Calculated properties

Measurements on unstrained ZrS (P4/nmm) find a volume of 19.88 Å³/atom (diffraction). Within optB88-vdW, ZrS (P4/nmm) (+1.6% isotropic strain within the (110) plane) is found to have a cell volume per atom of 18.5 Å³/atom. Zr3As (Pm-3n) was studied in HISS, where its cell volume per atom equals 20.2 Å³/atom. ordered Ge₂.₅Sn₁.₅C₃ (Cm) was studied in r²SCAN, where its cell volume per atom equals 16.3 Å³/atom. Within PET-OMat-S (machine-learned potential), RbMgAsBrCl₅ (P1) is found to have a cell volume per atom of 31.8 Å³/atom. As measured, unstrained CdS (F-43m) has a volume of 24.81 Å³/atom (diffraction). Within GGA-PBEsol, rock-salt CdS (+2% isotropic strain within the (001) plane) is found to have a cell volume per atom of 20.1 Å³/atom. As measured, TaSi2 (P6422) has a volume of 14.47 Å³/atom (diffraction). TaSi₂ (Cmcm) was studied in DFT-LDA, where its cell volume per atom equals 14.5 Å³/atom. Experiment gives Y2AlSi2 (Immm) a volume of 20.17 Å³/atom (diffraction). Within OFR2, Y₂AlSi₂ (Immm) is found to have a cell volume per atom of 20.0 Å³/atom. TaPt2Ag (I4/mmm) was studied in HSEsol, where its cell volume per atom equals 15.5 Å³/atom. In the lab, ZnO (P63mc) shows a volume of 11.80 Å³/atom (diffraction). Within PET-OMAD-S (machine-learned potential), zincite (ZnO) is found to have a cell volume per atom of 11.8 Å³/atom. Within GGA-PBEsol, MgCd₂S₃ (Immm) is found to have a cell volume per atom of 19.0 Å³/atom. Co₄Sb₃AsS₄ (P1) was studied in DFT-LDA, where its cell volume per atom equals 15.3 Å³/atom. Ti₂RuCu (Fm3̄m) was studied in PET-OMat-S (machine-learned potential), where its cell volume per atom equals 14.6 Å³/atom. Within MACE-MPA-0 (machine-learned potential), BaCu₄P₂ (R3̄m) is found to have a cell volume per atom of 17.0 Å³/atom. CsHSe (P1̄) was studied in HSE, where its cell volume per atom equals 35.1 Å³/atom. As measured, CaO (Fm-3m) has a volume of 13.97 Å³/atom (293 K, diffraction). zinc-blende CaO was studied in rigid-ion Morse (force field), where its cell volume per atom equals 18.6 Å³/atom. Within MACE-MPA-0 (machine-learned potential), Hf₂CSe (R3m) is found to have a cell volume per atom of 15.9 Å³/atom. Within r²SCAN, CaCuAl₄Ge₂ (R3̄m) is found to have a cell volume per atom of 19.3 Å³/atom. NaIrSe₂ (P3̄m1) was studied in GAM, where its cell volume per atom equals 21.7 Å³/atom. Sc₄YN₅ (Immm) was studied in GGA-PBEsol, where its cell volume per atom equals 11.8 Å³/atom. MgZn₄SeTe₄ (R3m) was studied in r²SCAN, where its cell volume per atom equals 28.3 Å³/atom. Experimentally, Zr3Sn (Pm-3n) has a volume of 22.31 Å³/atom (diffraction). Within DFT-LDA, Zr3Sn (P63/mmc) is found to have a cell volume per atom of 21.0 Å³/atom. Pb₃ZnSe₄ (P4/mmm) was studied in HISS, where its cell volume per atom equals 27.1 Å³/atom. CaAl₂S₄ (Cccm) was studied in r²SCAN+D3(BJ)-ATM, where its cell volume per atom equals 21.6 Å³/atom. Ti8Mo2NiPt (I4/mmm) (+1.5% biaxial strain in the (100) plane) was studied in EAM (force field), where its cell volume per atom equals 16.8 Å³/atom.